Calculated properties

r2SCAN meta-GGA run on Rb2SeF6 in Fm-3m finished: volume per atom = 17.9 A^3/atom
r²SCAN+rVV10 run on orthorhombic Cl1 Se2 Tl1 W1 in #29 finished: volume per atom = 24.3 A^3/atom
GGA-PBE run on rhombohedral Hf1 I1 N1 in #166 finished: volume per atom = 23.2 A^3/atom
r²SCAN+rVV10 run on orthorhombic K1 S3 Ta1 in #36 finished: volume per atom = 25.0 A^3/atom
GGA-PBE run on Ce2Co3Be in R-3m finished: volume per atom = 14.5 A^3/atom
r²SCAN+rVV10 run on rhombohedral Bi2 Ca2 Cl5 Te1 in #160 finished: volume per atom = 30.1 A^3/atom
r²SCAN+U+rVV10 run on hexagonal H3 Mn7 O19 V4 in #186 finished: volume per atom = 11.7 A^3/atom
r2SCAN meta-GGA run on NaTl2LuF6 in Pmma finished: volume per atom = 16.9 A^3/atom
r²SCAN+rVV10 run on hexagonal Au1 Li1 P2 Sr2 in #187 finished: volume per atom = 22.6 A^3/atom
r²SCAN+rVV10 run on monoclinic Hg3 Rh2 S6 in #12 finished: volume per atom = 21.1 A^3/atom
r2SCAN meta-GGA run on tetragonal Nb1 Ta1 Ti1 in #129 finished: volume per atom = 17.9 A^3/atom
r2SCAN meta-GGA run on hexagonal Mo1 Sn1 Ti1 in #194 finished: volume per atom = 17.9 A^3/atom
r²SCAN+rVV10 run on monoclinic La1 O3 Sb1 in #14 finished: volume per atom = 17.9 A^3/atom
r2SCAN meta-GGA run on rhombohedral Ga1 O3 Ta1 in #160 finished: volume per atom = 12.8 A^3/atom
r2SCAN meta-GGA run on tetragonal In8 Lu2 Pt1 in #123, spin-unpolarized finished: volume per atom = 23.2 A^3/atom
r2SCAN meta-GGA run on rhombohedral Ba1 Ca1 Ge1 O6 Ti1 in #160 finished: volume per atom = 11.6 A^3/atom
r²SCAN+rVV10 run on rhombohedral F6 Ni1 Zr1 in #148 finished: volume per atom = 13.1 A^3/atom
r2SCAN meta-GGA run on rhombohedral H3 Li1 Mg1 in #161 finished: volume per atom = 9.4 A^3/atom
r²SCAN+U run on monoclinic Cl4 Mn1 Na1 in #14 finished: volume per atom = 23.9 A^3/atom
r2SCAN meta-GGA run on La5NiGa2 in Fmmm finished: volume per atom = 28.4 A^3/atom
r2SCAN meta-GGA run on tetragonal As3 Ba1 Mn4 in #123 finished: volume per atom = 21.1 A^3/atom
r2SCAN meta-GGA run on cubic O6 Pa1 Ra2 Ti1 in #225 finished: volume per atom = 15.7 A^3/atom
r2SCAN meta-GGA run on chalcopyrite MgSiP2 in I-42d finished: volume per atom = 20.9 A^3/atom; vs measured: volume = 20.65 Å³/atom (diffraction)
GGA-PBEsol run on U3Pt3Ga8 in Immm finished: volume per atom = 17.6 A^3/atom